DFT results

Within GGA-PBE, a nanosheet of TaS$_{2}$ (remark: without LO-TO splitting) is found to have an ω$_{max}$(Γ) of 385 1/cm.
Within GGA-PBEsol, Cu3Au-type Cu$_{3}$Pd is found to have a DOS within ~0.2 eV of E$_{F}$ of 0.366 states/eV per atom, a VRH shear modulus G of 58.26 GPa, a Young's modulus E in the Hill approximation of 157.4 GPa, a single-crystal elastic constant C11 of 217.6 GPa, a single-crystal elastic constant C12 of 154.9 GPa and a single-crystal elastic constant C44 of 88.07 GPa.
NbHf$_{7}$Si$_{8}$ [Pmmm] was studied in GGA-PBEsol, where its atomic volume equals 16.8 Å³/atom.
Within HSE06@PBE, Li$_{2}$GeWO$_{6}$ [R$\bar{3}$] (+1.2% (10$\bar{1}$0) biaxial strain) is found to have a computed E$_{g}$ of 4.14 eV.
Within optB88-vdW, Cu2AsBr [P3m1] (remark: doubtful: it includes the strain energy of another functional's geometry) is found to have an E$_{form}$ of -0.08 eV atom⁻¹.
Within GGA-PBE, Ag$_{3}$Cu$_{3}$Bi$_{2}$ [Pmm2] is found to have a lattice parameter a of 4.462 angstrom, a unit cell dimension b of 5.807 angstrom, a lattice parameter c of 5.922 angstrom, a ρ of 10.09 g cm⁻³, an average distance from each atom to its closest neighbor of 2.741 angstrom and a shortest Ag nearest-neighbour distance of 2.701 angstrom.
Within GGA-PBEsol, Ta3NbC4 [I4/mmm] (-2.25% uniaxial strain along [100]) is found to have a DOS within ~0.2 eV of E$_{F}$ of 0.311 states/eV per atom, an elastic strain energy of 15.24 meV/atom and an applied uniaxial stress (σ > 0 for tension) of -19.62 GPa.
FeIn2 [Fmmm] was studied in GGA-PBE, where its DOS within ~0.4 eV of E$_{F}$ equals 0.731 states/eV per atom and its max. atomic spin moment m$_{s}$ equals 2.159 Bohr magnetons.
Within rev-vdW-DF2, h-BN [P6$_{3}$/mmc] (under +2.25% shear between [11$\bar{2}$0] and [1$\bar{1}$00]) is found to have an elastic strain energy of 4.822 meV/atom and a τ$_{shear}$ of 7.694 GPa.
Within r2SCAN meta-GGA, RuPdGe2 [Pmn21] (+0.75% biaxial strain in the (100) plane) is found to have an atomic volume of 15.4 Å³/atom.
ordered BaZr$_{0.5}$Ti$_{0.5}$O$_{3}$ [Amm2] was studied in WC, where its average electron effective mass equals 0.57 m₀.
Lu$_{2}$SSe$_{2}$ [P$\bar{6}$m2] was studied in MACE-MPA-0 (machine-learned potential) (remark: without LO-TO splitting), where its ω$_{max}$(Γ) equals 353 1/cm.
A15 Nb3Pt [Pm-3n] (+2% biaxial strain in the (001) plane) was studied in optB88-vdW, where its DOS within ~0.2 eV of E$_{F}$ equals 1.278 states/eV per atom.
Ta2Se8I [I422] (+0.8% biaxial strain in the (001) plane) was studied in PET-OMat-S (machine-learned potential), where its atomic volume equals 28.8 Å³/atom.
Within GGA-PBEsol, BaFe$_{2}$PbO$_{6}$ [P4/mmm] (-2.4% (001) biaxial strain, out-of-plane dimension fixed) (remark: doubtful) is found to have an elastic strain energy of 16.98 meV/atom.
ordered Zr$_{0.5}$Ti$_{0.5}$N [P4/mmm] (under an applied pressure of 1.5 GPa) was studied in GGA-PBEsol, where its lattice parameter a equals 3.117 angstrom, its lattice parameter c equals 4.387 angstrom, its ρ equals 6.512 g cm⁻³, its average distance from each atom to its closest neighbor equals 2.193 angstrom, its shortest Zr nearest-neighbour distance equals 2.193 angstrom and its longest Zr–X distance (X = first-shell neighbor) equals 2.204 angstrom.
GaN [P63/mmc] was studied in GGA-PBE (remark: doubtful: it includes the strain energy of another functional's geometry), where its energy relative to wurtzite equals 607.9 meV/atom.
Within PBE+U, Eu3FeC3 [P63/m] is found to have a net spin moment of 3.00 μ_B/atom.
Within RPBE, MoPtNi [Imm2] is found to have an atomic volume of 14.2 Å³/atom.
LiAlF4 [Cmmm] was studied in HSE06@PBE, where its computed E$_{g}$ equals 9.95 eV.
Experimentally, Ga2Se3 (Cc) has a volume of 24.56 Å³/atom (diffraction). Within GGA-PBEsol, Ga2Se3 [R-3c] is found to have an atomic volume of 21.3 Å³/atom.
Within RPBE, Mg$_{2}$PbSbBr$_{3}$ [P4/mmm] (under an applied pressure of 0.5 GPa) is found to have a DOS within ~0.2 eV of E$_{F}$ of 0.123 states/eV per atom.
Within HSE06@PBE, Ga$_{6}$PN$_{5}$ [P31m] (+1.5% (0001) biaxial strain, out-of-plane dimension fixed) is found to have a computed E$_{g}$ of 2.27 eV.
Within WC, Ni$_{6}$SbTe$_{2}$ [I4mm] is found to have a DOS within ~0.2 eV of E$_{F}$ of 0.769 states/eV per atom.